Calculated properties

With HSE12s, we obtain for wurtzite InSb (P63mc) (-1.2% uniaxial strain along [0001]) a volume of 34.6 Å³/atom. Measurements on unstrained InSb (F-43m) find a volume of 34.12 Å³/atom (diffraction).
With DD-RSH-CAM, we obtain for rhombohedral KNbO3 (#160) a calculated band gap of 4.99 eV.
Calculations on CsInBiH (#156) with MACE-MPA-0 (machine-learned potential) yield a formation energy of -0.26 eV/atom.
With MGGAC, we obtain for Rb4WO5 (I4) (on the lattice of Cs4WO5) an electron effective mass of 0.66 m_e.
Calculations on In4Ga2Se5S (#156) (at p = 4 GPa) with vdW-DF yield an electron effective mass of 0.10 m_e.
With PBEsol+DMFT, we obtain for CaNbO2 (#166) a largest lasting moment of a d shell in the paramagnet of 0.150 μB, a largest instantaneous moment of a d shell of 1.576 μB and a mass enhancement of the quasiparticles of 1.208.
Calculations on BaRh3Zn2 (#191) (-3.6% (0001) biaxial strain) with DFT-PBEsol yield a volume of 17.0 Å³/atom.
With hybrid DFT (HSE06), we obtain for alpha-cristobalite SiO2 (+4.5% shear deformation between [001] and [100]) an energy relative to the unstrained cell of 7.322 meV/atom and a shear stress of 3.338 GPa.
Calculations on SrGaSiH (#156) (+1.2% (10-10) biaxial strain) with DFT (r2SCAN) yield an energy relative to the unstrained cell of 1.955 meV/atom and a mean in-plane stress, positive in tension of 1.396 GPa.
Calculations on LiAlSe2 (Cm) with DFT (r2SCAN) yield an onset of strong absorption (10 per μm) of 3.689 eV, a reflectance at 589 nm of 16.78 %, a refractive index at 589 nm of 2.387, an extinction coefficient at 589 nm of 0.017, a refractive index at 193 nm of 2.404 and an extinction coefficient at 193 nm of 1.564.
With DFT (r2SCAN), we obtain for Au4InSb3 (#65) (+1.5% (010) biaxial strain) a longest distance from Au to its first shell of neighbours of 2.908 Å and a strain normal to the (010) plane of -0.757 %.
With DFT-PBEsol, we obtain for NiAuCu3In (P3m1) a volume of 13.6 Å³/atom.
With PBEsol+DMFT, we obtain for Sn2TiTe2Se4 (#12) (-1% (001) biaxial strain) a largest lasting moment of a d shell in the paramagnet of 0.108 μB, a largest instantaneous moment of a d shell of 1.456 μB and a mass enhancement of the quasiparticles of 1.049.
Calculations on BeCd3TeS3 (#38) with DFT-PBEsol (remark: doubtful: two programs disagree under PBEsol) yield a volume of 23.9 Å³/atom.
With hybrid DFT (HSE06), we obtain for hexagonal LiO (P63/mmc) (-4.5% biaxial strain in the (10-10) plane) a calculated band gap of 4.89 eV. As measured, unstrained LiO (P63/mmc) has an optical gap of 3.0 eV (powder, 295 K, UV/Vis diffuse reflectance).
With DFT-PBEsol, we obtain for Pd3Co (#194) a density of states within about 0.2 eV of the Fermi level of 1.392 states/eV per atom, a spin polarisation near the Fermi level of -73.51 %, a largest spin moment on one atom of 2.074 μB, a magnetocrystalline anisotropy (positive for an easy axis) of 0.098 meV/atom, a magnetocrystalline anisotropy per volume (positive for an easy axis) of 1.142 MJ/m³ and an orbital moment of the most magnetic element of 0.121 μB. Measurements on Co0.25Pd0.75 (alloy, Fm-3m) find a magnetic anisotropy constant of 0.07 MJ/m³ (perpendicular film anisotropy Ku = MsHk/2, 50 nm sputtered film on MgO seed, nominal composition, approximate). Measurements on Pd3Co (alloy, Fm-3m) find an ordered moment of 2 μB (for Co, neutron diffuse scattering).
Calculations on HgWO4 (#88) with DFT (r2SCAN) yield a volume of 13.2 Å³/atom. In the lab, HgWO4 (C2/c) shows a volume of 13.47 Å³/atom (295 K, diffraction).
With revTPSS, we obtain for Mg2Pb3Se3S2 (#44) (+1.5% [100] uniaxial strain) a calculated smallest direct gap of 0.980 eV.
Calculations on Li2HgSnS2Te2 (#5) (+5.4% shear deformation between [010] and [001]) with DFT-PBEsol yield an energy relative to the unstrained cell of 4.602 meV/atom and a shear stress of 1.015 GPa.
Calculations on YMn2Co2 (#139) (+1% (110) biaxial strain) with vdW-DF2 (remark: doubtful) yield a magnetic moment of 0.00 μB/atom.
Calculations on Pb4SnSe3Te2 (#160) with GFN1-xTB (tight binding) yield a volume of 26.7 Å³/atom.
Calculations on Nb2WMo (#123) with PET-OMat-S (machine-learned potential) yield a shear modulus (Hill average) of 56.46 GPa, a Young's modulus (Hill average) of 156.0 GPa, an elastic constant C11 of 336.6 GPa, an elastic constant C12 of 160.6 GPa, an elastic constant C13 of 160.9 GPa and an elastic constant C33 of 338.4 GPa.
With HSE06+D3(BJ), we obtain for B5H9 (#107) a calculated smallest direct gap of 6.924 eV and a median energy of the optical transitions of 10.72 eV.
Calculations on MnPd (#123) (at p = 6 GPa) with DFT (r2SCAN) (remark: not the ground state; doubtful: it relaxed to a cell whose proportions differ from the given one's by over 8%) yield a volume of 14.5 Å³/atom. Measurements on MnPd (P4/mmm) at ambient pressure find a volume of 14.84 Å³/atom (diffraction).